monoclinic Ba$_{2}$Sr$_{2}$AgAuO$_{4}$F$_{2}$ (C2/m, no. 12), superlattice, 4/4 stacking
functional: rev-vdW-DF2
remark: doubtful: it includes the strain energy of another functional's geometry
E$_{form}$: -2.5 eV atom⁻¹

monoclinic V-W-Ir compound VWIr$_{4}$ (P2/c, no. 13), superlattice, 2/2 stacking
functional: HSE06
E$_{form}$: -0.4 eV atom⁻¹

Li2Lu2Pd2SiGe (R3m), 1 + 1 superlattice
functional: TPSS
remark: doubtful: it includes the strain energy of another functional's geometry
E$_{form}$: -0.8 eV atom⁻¹

LuCuSi (P63/mmc)
functional: WC
remark: doubtful: it includes the strain energy of another functional's geometry
E$_{form}$: -0.7 eV atom⁻¹

rhombohedral Cu$_{2}$CrSbTe$_{4}$ (R$\bar{3}$m, no. 166), superlattice, 2/2 stacking
functional: LDA
remark: doubtful: it includes the strain energy of another functional's geometry
E$_{form}$: 0.4 eV atom⁻¹

inverse Heusler Fe$_{2}$CoSi
functional: PET-OMat-S (machine-learned potential)
E$_{form}$: -0.4 eV atom⁻¹

Ti2Ni2SiGe (P21/m), 2 + 2 superlattice
functional: PBEsol
E$_{form}$: -0.8 eV atom⁻¹

tetragonal Sr-Ag-In-Sn compound SrAgIn$_{2}$Sn (I4mm, no. 107)
functional: r2SCAN
E$_{form}$: -0.4 eV atom⁻¹

orthorhombic InBAl$_{4}$P$_{2}$Sb$_{4}$ (Pmm2, no. 25), superlattice, 1/1 stacking
functional: r2SCAN
E$_{form}$: -0.1 eV atom⁻¹

ordered Sn$_{0.5}$Ge$_{0.5}$Se$_{0.25}$S$_{0.25}$Te$_{0.5}$ (#6), superlattice period 1 + 1
functional: revTPSS
E$_{form}$: -0.3 eV atom⁻¹

tetragonal copper aluminum gallium telluride (Cu$_{2}$AlGaTe$_{4}$) (I$\bar{4}$, no. 82), superlattice, 1/1 stacking
functional: LDA
remark: doubtful: it includes the strain energy of another functional's geometry
E$_{form}$: -0.2 eV atom⁻¹

orthorhombic Cu$_{2}$GeSe$_{3}$
functional: HSE06
remark: doubtful: it includes the strain energy of another functional's geometry
E$_{form}$: -0.4 eV atom⁻¹
measured: formation enthalpy = -174.5 kJ/mol, or -0.3014 eV/atom (298 K, EMF)

rhombohedral yttrium scandium zinc nitride (Y$_{3}$Sc$_{3}$Zn$_{2}$N$_{2}$) (R$\bar{3}$m, no. 166), superlattice, 1/1 stacking
functional: rSCAN
remark: doubtful: it includes the strain energy of another functional's geometry
E$_{form}$: -1.0 eV atom⁻¹

MnZnMo2O8 (P2), 1 + 1 superlattice
functional: r2SCAN
E$_{form}$: -2.1 eV atom⁻¹

tetragonal Pd-Al compound Pd$_{2}$Al (I4/mcm, no. 140)
functional: HSE06
E$_{form}$: -0.9 eV atom⁻¹

orthorhombic Ta-Al compound Ta$_{3}$Al (Cmcm, no. 63)
functional: PBEsol
E$_{form}$: -0.1 eV atom⁻¹
measured: Ta3Al (phase not stated): formation enthalpy = -37.2 kJ/mol, or -0.0964 eV/atom (298 K, Knudsen effusion mass spectrometry)

monoclinic magnesium lead tin sulfide (MgPb$_{2}$SnS$_{4}$) (C2/m, no. 12)
functional: MACE-MPA-0 (machine-learned potential)
E$_{form}$: -0.7 eV atom⁻¹

orthorhombic BaSrMgZnN (Pmmm, no. 47), superlattice, 3/3 stacking
functional: PET-MAD-S 1.6 (machine-learned potential)
E$_{form}$: -0.4 eV atom⁻¹

Sc2Hf4AsP (Amm2), 1 + 1 superlattice
functional: SevenNet-l3i5 (machine-learned potential)
E$_{form}$: -0.7 eV atom⁻¹

trigonal NbMoCN (P$\bar{3}$m1, no. 164), superlattice, 2/2 stacking
functional: RPA@r2SCAN
E$_{form}$: -0.5 eV atom⁻¹

rhombohedral hafnium titanium iron arsenide (HfTiFe$_{3}$As$_{2}$) (R3m, no. 160), superlattice, 2/2 stacking
functional: vdW-DF2
remark: doubtful: it includes the strain energy of another functional's geometry
E$_{form}$: -0.2 eV atom⁻¹

tetragonal Co-Sn-Pb compound CoSnPb (P4/nbm, no. 125), superlattice, 2/2 stacking
functional: PBEsol
E$_{form}$: 0.1 eV atom⁻¹

monoclinic cobalt nickel silicide (CoNiSi$_{2}$) (P2$_{1}$, no. 4)
functional: LAK
remark: doubtful: it includes the strain energy of another functional's geometry
E$_{form}$: -0.3 eV atom⁻¹

tetragonal La-Y-Co-Bi compound LaYCo$_{2}$Bi$_{4}$ (P4/nmm, no. 129), superlattice, 2/2 stacking
functional: PBEsol
E$_{form}$: -0.4 eV atom⁻¹

cubic Zr-Mn-Co-Pb compound ZrMnCoPb (F$\bar{4}$3m, no. 216)
functional: r2SCAN+rVV10
remark: not the ground state; doubtful: the cells may be in different spin or electronic states, so their differences needn't come from the stated change
E$_{form}$: 0.0 eV atom⁻¹

trigonal Zr-Sc-Al compound ZrScAl (P3m1, no. 156), superlattice, 4/4 stacking
functional: revTPSS
remark: doubtful: it includes the strain energy of another functional's geometry
E$_{form}$: -0.3 eV atom⁻¹

trigonal Ga$_{2}$AlInSe$_{2}$S$_{2}$ (P3m1, no. 156), superlattice, 1/1 stacking
functional: r2SCAN+D3(BJ)
E$_{form}$: -0.8 eV atom⁻¹

Sc2AsS (R-3m)
functional: rMS-RPBEl
remark: doubtful: it includes the strain energy of another functional's geometry
E$_{form}$: -1.6 eV atom⁻¹

orthorhombic chromium boride (CrB$_{4}$) (Pnnm, no. 58)
functional: LDA
remark: doubtful: it includes the strain energy of another functional's geometry
E$_{form}$: -0.3 eV atom⁻¹

modified-fluorite RuO$_{2}$
functional: PBEsol
E$_{form}$: -1.1 eV atom⁻¹
measured: RuO2 (P42/mnm): formation enthalpy = -72.8 kcal/mol (298 K)

NiAs-type SnCu (P63/mmc)
functional: r2SCAN
E$_{form}$: 0.0 eV atom⁻¹

fluorite-type PtAl2 (Fm-3m)
functional: r2SCAN
E$_{form}$: -1.0 eV atom⁻¹
measured: formation enthalpy = -252 kJ/mol (quoted from the de Boer and Pretorius compilations)